First-principles data

Within GGA-PBEsol, D022 VAl3 is found to have an average volume per atom of 14 Å^3/atom. Within r²SCAN, cubic LuH2 is found to have an average volume per atom of 10 Å^3/atom. In experiments on it, the volume is 10.62 Å³/atom (diffraction). MgZnSSe (P3m1) was studied in PET-OMAD-S (machine-learned potential), where its average volume per atom equals 22 Å^3/atom. Within PET-OMat-S (machine-learned potential), SnSi3 (P-4m2) (-1.6% uniaxial strain along [100]) is found to have an average volume per atom of 24 Å^3/atom.